DFT-PBE gives TiNbN2 (P4/mmm) (+2% uniaxial strain along [100]) a cell length c of 4.316 angstrom, a density of 6.796 g/cc, a mean NN distance of 2.158 angstrom, a minimum distance from Nb to its nearest neighbors of 2.158 angstrom, a maximum first-shell bond length around niobium of 2.186 angstrom and a mean strain normal to the load axis of -0.642 %. DFT-PBEsol predicts that YNi2Si2 (I4/mmm) (+0.8% uniaxial strain along [100]) has a cell length c of 9.432 angstrom, a density of 5.952 g/cc, a mean NN distance of 2.430 angstrom, a minimum distance from Y to its nearest neighbors of 3.035 angstrom, a maximum first-shell bond length around yttrium of 3.083 angstrom and a mean strain normal to the load axis of -0.203 %. When unstrained YNi2Si2 (I4/mmm) is measured, a = 3.963, c = 9.544 Å (powder X-ray diffraction). DFT-PBEsol predicts that PbTiO2S (Pmm2) (remark: doubtful) has a cell length c of 4.358 angstrom. DFT-PBEsol predicts that MnFeCo (I4mm) (-2% uniaxial strain along [100]) (remark: doubtful) has a cell length c of 8.593 angstrom. DFT-PBE predicts that WSiC2 (P63mc) (-2.4% biaxial strain in the (10-10) plane) has a cell length c of 11.01 angstrom, a density of 8.564 g/cc, a mean NN distance of 1.915 angstrom, a minimum distance from Si to its nearest neighbors of 1.864 angstrom, a maximum first-shell bond length around silicon of 1.920 angstrom and a strain along the (10-10) plane normal of 1.871 %. DFT-PBEsol gives Zr2NbCN2 (I4mm) (remark: doubtful) a cell length c of 13.61 angstrom. DFT-PBEsol gives B11 TiAg (+1.5% uniaxial strain along [100]) a cell length c of 7.955 angstrom, a density of 7.753 g/cc, a mean NN distance of 2.822 angstrom, a minimum distance from Ti to its nearest neighbors of 2.768 angstrom, a maximum first-shell bond length around titanium of 2.916 angstrom and a mean strain normal to the load axis of -0.433 %. Experiment gives unstrained TiAg (γCuTi type (B11), P4/nmm) a = 2.9, c = 8.15 Å (converted to the accepted unit cell). DFT-PBEsol gives Sc3AlN4 (R-3m) (-0.75% biaxial strain in the (10-10) plane) a cell length c of 29.93 angstrom, a density of 4.383 g/cc, a mean NN distance of 2.159 angstrom, a minimum distance from Al to its nearest neighbors of 2.095 angstrom, a maximum first-shell bond length around aluminum of 2.125 angstrom and a strain along the (10-10) plane normal of 0.388 %. DFT-PBE predicts that Ti2HgO2 (P4mm) (remark: doubtful) has a cell length c of 5.875 angstrom. DFT-PBE predicts that tetragonal Sr3Ru2O7 (-1.5% biaxial strain in the (100) plane) has a cell length c of 20.17 angstrom, a density of 6.064 g/cc, a mean NN distance of 2.113 angstrom, a minimum distance from O to its nearest neighbors of 1.956 angstrom, a maximum first-shell bond length around oxygen of 2.003 angstrom and a strain along the (100) plane normal of 0.854 %. In the lab, unstrained Sr3Ru2O7 (I4/mmm) shows a = 3.887, c = 20.732 Å (295 K, powder X-ray diffraction). DFT-PBEsol gives SiO2 (P6222) (+1.5% biaxial strain in the (10-10) plane) a cell length c of 5.646 angstrom, a density of 2.371 g/cc, a mean NN distance of 1.622 angstrom, a minimum distance from O to its nearest neighbors of 1.620 angstrom, a maximum first-shell bond length around oxygen of 1.626 angstrom and a strain along the (10-10) plane normal of -1.572 %. Measurements on unstrained SiO2 (high quartz (hexagonal), P6222) find a = 5.01, c = 5.47 Å (high-temperature form). Measurements on unstrained SiO2 (β-quartz, P6222) find a density of 2.53 g/cm³ (high-temperature phase). DFT-PBE predicts that CrMoN2 (P-3m1) (+1% biaxial strain in the (10-10) plane) (remark: doubtful) has a cell length c of 5.452 angstrom, a density of 7.882 g/cc, a mean NN distance of 2.080 angstrom, a minimum distance from N to its nearest neighbors of 2.048 angstrom, a maximum first-shell bond length around nitrogen of 2.181 angstrom and a strain along the (10-10) plane normal of -0.634 %.